Within Stillinger-Weber (force field), ordered Cd₀.₅Hg₀.₅Te in P3m1 is found to have a mean atomic volume of 33.8 Å³ per atom. the Ga-Al-Zn compound Ga₄AlZn₃ in Imm2 was studied in PBE, where its mean atomic volume equals 18.5 Å³ per atom. Within MACE-MPA-0 (machine-learned potential), Ti₄CoIrNi₂Si₄ in Pm is found to have a mean atomic volume of 13.6 Å³ per atom. Within r2SCAN, tantalum niobium nitride (Ta₄Nb₂N₃) in Cm is found to have a mean atomic volume of 13.4 Å³ per atom. TaMo₂ReS₄Te₄ in Pm was studied in PBE+D3(BJ), where its mean atomic volume equals 20.4 Å³ per atom. La6GaAs in P4/mmm was studied in PBE, where its mean atomic volume equals 29.5 Å³ per atom. delta-AuSn was studied in PET-MAD-S 1.6 (machine-learned potential), where its mean atomic volume equals 23.0 Å³ per atom. In the lab, it shows a volume of 22.35 Å³/atom (diffraction). Within MACE-MPA-0 (machine-learned potential), YAlTaNbO₈ in P2 is found to have a mean atomic volume of 11.9 Å³ per atom. Within r2SCAN, palladium sulfide (Pd₄S) in P4̄2₁c is found to have a mean atomic volume of 14.9 Å³ per atom. Within PET-OMat-S (machine-learned potential), Sc2GaN3 in Immm is found to have a mean atomic volume of 11.0 Å³ per atom. NaLi3C4 in Pmm2 was studied in PBE, where its mean atomic volume equals 13.5 Å³ per atom. lead cadmium tin selenide (Pb₃CdSn₂Se₆) in Cmmm was studied in PBEsol, where its mean atomic volume equals 26.8 Å³ per atom.